{"compound": "Mg4Pd3In", "space_group": "P4/mmm", "method": "r2SCAN", "ΔHf [eV/atom]": -0.58}
{"compound": "Ti2CF2 MXene", "method": "r2SCAN+D3(BJ)", "density of electronic states g(E) within roughly 0.4 eV on either side of the Fermi level [states/eV per atom]": 0.319}
{"compound": "Rh", "space_group": "Fm-3m, #225", "system": "substitutional ruthenium, 1 of 27 replaced", "method": "r2SCAN", "cell parameter a [angstrom]": 3.799, "average bond length at the dopant site (12 nearest neighbors) [angstrom]": 2.666, "change in average atomic volume [%]": -0.071}
{"compound": "Sc2S3(001) slab", "space_group": "Fddd, #70", "system": "10.9 Å thin film", "method": "LDA", "electron affinity (EA) [eV]": 4.39}
{"compound": "Zr4CuC2N", "space_group": "R-3m, #166", "system": "neutral carbon-on-nitrogen antisite defect, 32-atom supercell, elemental reference states", "method": "HSE06", "remark": "doubtful: it includes the strain energy of another functional's geometry", "energy of formation [eV]": 1.60}
{"compound": "marrite (AgPbAsS3)", "system": "(001) surface, 3.6 Å thin film", "method": "r2SCAN", "ionization potential (IP) [eV]": 5.27}
{"compound": "ZrAg5", "space_group": "C2/m, #12", "system": "substitutional copper impurity at the silver site (next to 12 Ag), 1 of 30 replaced", "method": "PBEsol", "ΔE_sub [eV]": 0.38}
{"compound": "Ba2IrO4", "space_group": "I4/mmm, #139", "system": "substitutional tin impurity at the iridium site, 1 of 5 replaced", "method": "r2SCAN", "cell parameter a [angstrom]": 4.045, "c-axis length [angstrom]": 13.32, "average bond length at the dopant site (6 nearest neighbors) [angstrom]": 2.061, "change in average atomic volume [%]": 1.521}
{"compound": "Bi2SiO5", "space_group": "Cmc21", "system": "Ga substituting for Si, 1 in 4", "method": "r2SCAN0", "remark": "doubtful: the cell isn't fully relaxed", "calculated widest DOS gap near the Fermi level EF [eV]": 2.925, "calculated HOMO-LUMO gap [eV]": 2.150, "net magnetic moment of the simulation cell (spin only) [μB]": 1, "largest single-site spin moment (m_max) [μB]": 0.211}
{"compound": "Ti2Si3", "space_group": "P63/mmc, #194", "system": "neutral titanium-site vacancy, calculated in a cell of 40 atoms", "method": "r2SCAN+rVV10", "density of electronic states g(E) within roughly 0.4 eV on either side of the Fermi level [states/eV per atom]": 0.489}
{"compound": "PdNiSn2", "space_group": "P-3m1", "system": "(10-10) surface, 13.9 Å film", "method": "AM05", "work function Φ [eV]": 3.99}
{"compound": "YHf4Co5", "space_group": "P4/mmm", "system": "(101) surface, 9.2 Å film", "method": "r2SCAN", "work function Φ [eV]": 3.71}
{"compound": "AgInSe2", "space_group": "Pna21, #33", "measured": "AgInSe2 (I-42d): band gap 1.2 eV (powder, optical band gap)", "method": "CAM-B3LYP", "calculated band gap [eV]": 3.59}
{"compound": "Ru2Ni(001) slab", "space_group": "Cmcm, #63", "system": "10.5 Å thin film", "method": "mBEEF", "remark": "doubtful: it includes the strain energy of another functional's geometry", "surface energy σ [J/m²]": 2.38}
{"compound": "KAgF6", "space_group": "R-3m", "system": "(11-20) surface, 3.8 Å film", "method": "LDA", "ionization potential (IP) [eV]": 9.41}
{"compound": "Ta6Cr5Mn(001) slab", "space_group": "Immm, #71", "system": "6.5 Å thin film", "method": "HISS", "magnetic moment [μ_B/atom]": 0.98}
{"compound": "Hf3Sb", "space_group": "I-4, #82", "method": "PET-OMat-S (machine-learned potential)", "average volume per atom [A^3/atom]": 22.5}
{"compound": "AgAl6", "space_group": "R-3m", "system": "neutral Ag-on-Al antisite (site 1 of 3), 28-atom cell", "method": "MS0", "density of electronic states g(E) within roughly 0.4 eV on either side of the Fermi level [states/eV per atom]": 0.338}
{"compound": "Ag3PSe4", "space_group": "Pmn21, #31", "system": "substitutional ruthenium impurity at the phosphorus site, 1 of 4 replaced", "method": "r2SCAN", "net magnetic moment of the simulation cell (spin only) [μB]": 1, "largest single-site spin moment (m_max) [μB]": 0.417}
{"compound": "Y2PdGa", "space_group": "Fm-3m, #225", "system": "neutral palladium-on-gallium antisite defect, calculated in a cell of 32 atoms", "method": "r2SCAN+SOC", "density of electronic states g(E) within roughly 0.4 eV on either side of the Fermi level [states/eV per atom]": 0.552}
{"compound": "Mg3Zr4(0001) slab", "space_group": "P63/m, #176", "system": "5.0 Å thin film", "method": "HSE03", "density of electronic states g(E) within roughly 0.2 eV on either side of the Fermi level [states/eV per atom]": 1.038}
{"compound": "Cd5ZnS2Se4", "space_group": "P31m, #157", "system": "neutral selenium-site vacancy (site 1 of 2), 36-atom supercell, elemental reference states", "method": "WC", "remark": "doubtful: it includes the strain energy of another functional's geometry", "energy of formation [eV]": 3.06}
{"compound": "CdSnAsSb(010) slab", "space_group": "Cc, #9", "system": "13.4 Å thin film", "method": "HSE06", "ionization potential (IP) [eV]": 5.09}
{"compound": "Hf2As(10-10) slab", "space_group": "P-62m, #189", "system": "12.5 Å thin film", "method": "r2SCAN+SOC", "work function Φ [eV]": 3.97}
{"compound": "HgPb2Br4", "space_group": "C2/m", "system": "neutral Pb vacancy, 35-atom cell, from the pure elements", "method": "r2SCAN", "energy of formation [eV]": 1.79}
{"compound": "BaInTaO5", "space_group": "C2/c, #15", "system": "neutral barium-site vacancy, calculated in a cell of 32 atoms", "method": "MS0", "net magnetic moment of the simulation cell (spin only) [μB]": 2, "largest single-site spin moment (m_max) [μB]": 0.511}
{"compound": "In2Ga2P3As(11-20) slab", "space_group": "P3m1, #156", "system": "8.0 Å thin film", "method": "r2SCAN", "surface energy σ [J/m²]": 0.55}
{"compound": "HfWSi", "space_group": "Pnma, #62", "system": "substitutional indium impurity at the silicon site, 1 of 8 replaced", "method": "r2SCAN+rVV10", "remark": "doubtful: it includes the strain energy of another functional's geometry", "ΔE_sub [eV]": 2.60}
{"compound": "Pb3SnSe4(110) slab", "space_group": "P4/mmm, #123", "system": "6.1 Å thin film", "method": "r2SCAN", "surface energy σ [J/m²]": 0.12}
{"compound": "LaB2C", "space_group": "R-3m, #166", "system": "neutral carbon-on-boron antisite defect, 48-atom supercell, elemental reference states", "method": "r2SCAN", "energy of formation [eV]": 0.74}
{"compound": "BaMnRhP2", "space_group": "I-4m2, #119", "system": "substitutional rhenium impurity at the manganese site, 1 of 5 replaced", "method": "PBEsol", "density of electronic states g(E) within roughly 0.4 eV on either side of the Fermi level [states/eV per atom]": 0.537}
{"compound": "Ta3W2", "space_group": "I4/mmm", "method": "LAK", "density of electronic states g(E) within roughly 0.4 eV on either side of the Fermi level [states/eV per atom]": 0.883}